First-principles data

Task: estimate the DFT (LDA) result for Re4S5Se2Te (P3m1, #156) (remark: doubtful: it includes the strain energy of another functional's geometry).
Answer: formation energy -0.3 eV per atom

Q: What does DFT (LDA) give for InTi2N MAX phase?
A: The density of states within about 0.2 eV of the Fermi level is 0.566 states/eV per atom.

Q: What does DFT (LDA) give for antimony(III) telluride (Sb2Te3) (I41md, #109)?
A: The density of states within about 0.2 eV of the Fermi level is 0.203 states/eV per atom.

Q: What does HSE06+D3 give for C6H6IP (P21/m, #11) (2 GPa)?
A: The theoretical band gap is 3.2 eV.

Task: estimate the DFT-r2SCAN result for InAlGa6SrBa (Imm2, #44).
Answer: lattice constant a 6.459 Å, lattice constant b 6.464 Å, lattice constant c 21.94 Å, density 5.692 g/cm³, mean distance to the nearest neighbour 2.803 Å and shortest distance from In to its first shell of neighbours 2.677 Å

Task: estimate the BLYP result for Pd2HfCd (Fm-3m, #225).
Answer: volume 19 Å³ per atom

Task: estimate the PET-OMat-S (machine-learned potential) result for Ta2MoO8 (Cmm2) (at 10 GPa).
Answer: volume 13 Å³ per atom

Q: What does MACE-MPA-0 (machine-learned potential) give for Ba4Hg2AsP3 (P1) (Cm order with 31% unlike pairs)?
A: The energy relative to the Cm order with 44% unlike pairs is 6.731 meV/atom.

Q: What does rMGGAC give for Ga2CuTe4 (P-42m, #111)?
A: The density of states within about 0.2 eV of the Fermi level is 0.533 states/eV per atom.

Q: What does DFT-PBEsol give for Sr6TeS4Se (C2/m, #12) (1 GPa)?
A: The volume is 28 Å³ per atom.

Q: What does DFT-r2SCAN give for Ga2InPAs2 (Imm2)?
A: The density is 5.090 g/cm³, the mean distance to the nearest neighbour is 2.424 Å, the lattice constant a is 4.058 Å, the lattice constant b is 12.14 Å, the lattice constant c is 5.761 Å and the mean distance from the In site to its 4 nearest neighbours is 2.589 Å.

Q: What does PET-MAD-S 1.6 (machine-learned potential) give for InGeTe2 (Fd-3m)?
A: The formation energy is -0.2 eV per atom.

Task: estimate the DFT-r2SCAN result for Sn4Ni3 (C2/m, #12).
Answer: volume 18 Å³ per atom
In the lab, Sn4Ni3 (C2/m) shows a volume of 17.86 Å³/atom (diffraction).

Q: What does DFT-HSE06 give for Hg3MgSeTe3 (P3m1, #156)?
A: The theoretical smallest direct gap is 0.192 eV.

Task: estimate the vdW-DF3-opt1 result for SnGaLaCa (Amm2, #38).
Answer: theoretical band gap 0.0 eV

Q: What does HSEsol give for PbPdCl6 (R-3m, #166)?
A: The theoretical smallest direct gap is 1.520 eV.

Task: estimate the DFT (LDA) result for CrB-type niobium monoboride (+3% equibiaxial strain in (010), other strain components zero).
Answer: density of states within about 0.2 eV of the Fermi level 0.248 states/eV per atom and mean Fermi velocity 5.412 10⁵ m/s

Task: estimate the HSE03 result for ordered BaSn0.75Ge2.25 (Cm, #8) ([001] axis strained uniaxially by -1.6%).
Answer: theoretical band gap 0.0 eV

Task: estimate the DFT-PBEsol result for Ga4K3RbH4 (Pm, #6).
Answer: volume 22 Å³ per atom

Q: What does PET-MAD-S 1.6 (machine-learned potential) give for rutile TaO2 (P42/mnm) (+0.75% uniaxial strain along [100])?
A: The energy relative to the unstrained cell is 0.335 meV/atom and the uniaxial stress, positive in tension is 1.207 GPa.

Task: estimate the SevenNet-0 (machine-learned potential) result for MnAu2 (C2/m) (remark: doubtful: it relaxed to a cell whose proportions differ from the given one's by over 8%).
Answer: formation energy -0.1 eV per atom

Task: estimate the DFT-r2SCAN result for GaV2C (P63/mmc, #194).
Answer: formation energy -0.6 eV per atom

Task: estimate the DFT-r2SCAN result for HgZnRu2Cr (Pmmn, #59).
Answer: density of states within about 0.4 eV of the Fermi level 0.788 states/eV per atom

Q: What does sX-LDA give for Cd6Zn4SeSTe8 (P1, #1) (-0.5% biaxial strain parallel to (001))?
A: The theoretical band gap is 1.3 eV.